DFT results

Task: estimate the HSE06 result for HgPbMn2Te4 (#12) (on the lattice of HgPbZn2Te4).
Answer: computed electronic band gap 0.00 eV

Task: estimate the HSE06 result for Mg2Pb3S3Se2 (Imm2) (+2% biaxial strain in the (001) plane).
Answer: computed electronic band gap 1.34 eV

Q: What does LDA give for Mo3Cu (#223)?
A: The computed electronic band gap is 0.00 eV.

Q: What does HSE06 give for cadmium zirconate (#148)?
A: The computed electronic band gap is 4.75 eV.

Task: estimate the HSE06+D3(BJ) result for Hf3PtSe8 (#1) (Cm order) (remark: doubtful: a label or description may not fit the structure that was computed).
Answer: computed electronic band gap 0.76 eV

Task: estimate the vdW-DF-C09 result for VSeS (Pm) (spins ferromagnetic).
Answer: computed electronic band gap 0.00 eV

Task: estimate the LDA result for Mn2Ga5 (#127).
Answer: computed electronic band gap 0.00 eV

Task: estimate the PBEsol+DMFT result for MnCo2Sn (#225).
Answer: computed electronic band gap 0.00 eV

Q: What does PBEsol give for Ga8N3As4Sb (#156)?
A: The computed electronic band gap is 0.00 eV.

Task: estimate the r²SCAN+SOC result for Cr3Ga (#223).
Answer: computed electronic band gap 0.00 eV

Task: estimate the DD-r²SCANH result for C6H10F6N2Si (#13) (at 2 GPa).
Answer: computed electronic band gap 7.44 eV

Task: estimate the HSE06 result for Y3Sc2AlN6 (Pmm2).
Answer: computed electronic band gap 1.17 eV

Q: What does PBEsol0 give for C3H5NTe2 (#2) (at 1 GPa)?
A: The computed electronic band gap is 3.29 eV.

In experiments on unstrained NbO2 (I41/a), the band gap is 0.88 eV.
Q: What does PBEsol give for NbO2 (I41/amd) (+3% biaxial strain in the (001) plane, other dimensions held)?
A: The computed electronic band gap is 0.00 eV.

Q: What does HSE06 give for Sr4SeTe3 (Cmmm) (+1.2% uniaxial strain along [100])?
A: The computed electronic band gap is 2.45 eV.

Task: estimate the r2SCAN result for ScAuHg (#123) (on the lattice of ScAuAg).
Answer: computed electronic band gap 0.00 eV

Q: What does HSE06 give for LiCa2AgCl6 (#146) (-1% biaxial strain in the (0001) plane)?
A: The computed electronic band gap is 5.29 eV.

Q: What does PBEsol+DMFT give for nickel monophosphide (#63)?
A: The computed electronic band gap is 0.00 eV.

Q: What does mBEEF give for TaTcIrGa (#131) (on the lattice of TaTcIrAl)?
A: The computed electronic band gap is 0.00 eV.

Q: What does HSEsol give for pyrochlore yttrium zirconate (+3.6% uniaxial strain along [001], other dimensions held)?
A: The computed electronic band gap is 4.37 eV.

When unstrained WSe2 (P63/mmc) is measured, the band gap is 1.23 eV.
Q: What does r²SCAN+rVV10 give for tungsten diselenide (#187) (+5.4% shear strain between [11-20] and [1-100])?
A: The computed electronic band gap is 1.19 eV.

Q: What does RS-DDH give for Ca2AuO2Cl (#166) (remark: doubtful: the k-points may have missed a band edge, or a crossing of bands)?
A: The computed electronic band gap is 4.81 eV.

Q: What does PBEsol give for ZnLa2MnO6 (R-3)?
A: The computed electronic band gap is 1.75 eV.

Task: estimate the PBEsol result for CaZrSiGeO7 (#1) (-2.4% biaxial strain in the (001) plane).
Answer: computed electronic band gap 4.57 eV

Task: estimate the HSE06 result for Al3VO7 (R3m) (on the lattice of Ga3VO7).
Answer: computed electronic band gap 4.83 eV

Task: estimate the MN12-SX result for Zr3N (#182).
Answer: computed electronic band gap 0.00 eV

Task: estimate the rVV10 result for HfNbS2Te2 (#156).
Answer: computed electronic band gap 0.00 eV

Task: estimate the r2SCAN result for Mg12Zn2In3Ga (P-6).
Answer: computed electronic band gap 0.00 eV

Task: estimate the HSE06 result for Mn6CN2 (#162) (at 5 GPa).
Answer: computed electronic band gap 0.00 eV

Q: What does HSEsol give for ScPt6Cd (#123)?
A: The computed electronic band gap is 0.00 eV.

Q: What does SCAN give for FeAlGe (#107)?
A: The computed electronic band gap is 0.00 eV.

Task: estimate the WC result for BaPdO3 (#186).
Answer: computed electronic band gap 1.70 eV